At the GGA-PBE level, rhombohedral GeSi₄C₅ in R3m, no. 160 shows a theoretical bandgap energy of 1.92 eV.
Measurements on Si3N4 (amorphous) find a band gap of 5.0 eV (stoichiometric). At the HSE06@PBE level, willemite-II Si₃N₄ in I-43d, no. 220 shows a theoretical bandgap energy of 5.56 eV.
Experimentally, unstrained NiPS3 (monoclinic layered, C2/m) has a band gap of 1.8 eV (single crystal, spectroscopic ellipsometry). At the r²SCAN level, NiPS3 in C2/m (+0.5% biaxial strain in the (001) plane) shows a theoretical bandgap energy of 1.41 eV.
According to GGA-PBEsol, tetragonal CsO₂ (under an applied pressure of 4 GPa) has a theoretical bandgap energy of 0.00 eV.
According to PBE+D3(BJ), beta-NaS has a theoretical bandgap energy of 1.26 eV.
In experiments on unstrained ZnSe (zincblende, F-43m), the band gap is 2.7 eV (298 K). According to HSE06+D3(BJ), tetragonal ZnSe in P4/nmm, no. 129 (biaxial ε∥ = -3%, (001) plane) has a theoretical bandgap energy of 2.63 eV.
According to GGA-PBEsol, hexagonal CrFeNi₂P₂ in P-62m, no. 189 (biaxial ε∥ = +3%, (0001) plane) has a theoretical bandgap energy of 0.00 eV.
In experiments on unstrained TiO2 (phase not stated), the band gap is 3.0 eV (bulk). According to GW (G0W0@LDA), tetragonal TiO₂ in P4₂/nmc, no. 137 (at the lattice parameters of ZrO₂) has a theoretical bandgap energy of 2.80 eV.
Measurements on SnSSe (alloy, P-3m1) find a band gap of 1.59 eV (nanostructure, diffuse reflectance). At the HSE06@PBE level, trigonal SnSSe in P-3m1, no. 164 (+1.5% biaxial strain parallel to (0001), zero out-of-plane strain) shows a theoretical bandgap energy of 1.41 eV.
In experiments on unstrained B (phase not stated), the band gap is 1.5 eV (approximate). According to r²SCAN, alpha-B in R-3m (-2.4% biaxial strain in the (10-10) plane, other dimensions held) has a theoretical bandgap energy of 1.39 eV.
At the HSE06@PBE level, tetragonal LiSrGaP₂ in I-4m2, no. 119 (at the lattice parameters of LiBaGaP₂) shows a theoretical bandgap energy of 1.50 eV.
According to GGA-PBEsol, Sc6GaN7 in Immm (+0.5% biaxial strain in the (001) plane) has a theoretical bandgap energy of 0.16 eV.
At the GGA-PBE level, rhombohedral GaAlAsSb in R3m, no. 160 shows a theoretical bandgap energy of 0.20 eV.
According to GGA-PBEsol, monoclinic Co₂PtNiSi₄ in Pm, no. 6 has a theoretical bandgap energy of 0.00 eV.
According to TPSS, cubic Ti₃Zn in Pm-3m, no. 221 has a theoretical bandgap energy of 0.00 eV.
According to GGA-PBEsol, orthorhombic SrZrO₃ in Cmcm, no. 63 has a theoretical bandgap energy of 3.56 eV.
In the lab, unstrained Hg3Li (DO_19, P63/mmc) shows a band gap of 0 eV (a metal, no gap). According to LDA, Hg3Li in P63/mmc (on the lattice of Hg3Ga) has a theoretical bandgap energy of 0.00 eV.
According to optB88-vdW, trigonal TiReS₄ in P-3m1, no. 164 has a theoretical bandgap energy of 0.00 eV.
According to WC, tetragonal Hf₂ZrCN₂ in I4/mmm, no. 139 (-2.4% biaxial strain parallel to (001), zero out-of-plane strain) has a theoretical bandgap energy of 0.00 eV.
As measured, unstrained BaTiO3 (Pm-3m) has a band gap of 3.41 eV (thermal gap from high-temperature equilibrium conductivity (above 600 C), conductivity minimum vs PO2). At the HSE level, BaTiO3 in Pm-3m (on the lattice of SrTiO3) shows a theoretical bandgap energy of 3.40 eV.
In the lab, unstrained As2Se3 (amorphous) shows an optical gap of 1.76 eV (300 K, liquid quenched). According to HSE06@PBE, monoclinic As₂Se₃ in C2/m, no. 12 (+4.5% biaxial strain parallel to (100), zero out-of-plane strain) has a theoretical bandgap energy of 0.76 eV.
According to GGA-PBE, tetragonal CuFePt₃Ni₃ in P-4m2, no. 115 has a theoretical bandgap energy of 0.00 eV.
According to HSE06@PBE, monoclinic Al₆PAs₅ in Pm, no. 6 (-4.5% biaxial strain parallel to (001), zero out-of-plane strain) has a theoretical bandgap energy of 1.60 eV.
According to PBE0, trigonal Pb₂GeSe₃ in P-3m1, no. 164 (biaxial ε∥ = +0.5%, (10-10) plane) has a theoretical bandgap energy of 0.00 eV.
At the GGA-PBEsol level, rhombohedral Rh₃Pb₂Se₂ in R-3m, no. 166 (under an applied pressure of 4 GPa) shows a theoretical bandgap energy of 0.00 eV.
According to GGA-PBE, orthorhombic Sr₂OI₂ in Cmmm, no. 65 (at the lattice parameters of Ba₂OI₂) has a theoretical bandgap energy of 2.30 eV.
According to GW (G0W0@PBE), trigonal ScYN₂ in P3m1, no. 156 has a theoretical bandgap energy of 2.15 eV.
According to LDA, trigonal Ti₂ZrN₃ in P-3m1, no. 164 has a theoretical bandgap energy of 0.00 eV.
According to HSEsol, BaMg2P2 in P-3m1 has a theoretical bandgap energy of 1.75 eV.
At the GGA-PBE level, cubic Co₃TlN in Pm-3m, no. 221 (spin-restricted) shows a theoretical bandgap energy of 0.00 eV.
Experiment gives Ga0.5In0.5As (alloy, F-43m) a band gap of 0.72 eV (polycrystal, 300 K, direct, n = 5e16 to 2.5e18 cm-3, photoconductivity). According to HSE, CuAu-I ordered InGaAs2 in P-4m2 has a theoretical bandgap energy of 0.41 eV.
At the r²SCAN level, In3P2As in P3m1 shows a theoretical bandgap energy of 0.61 eV.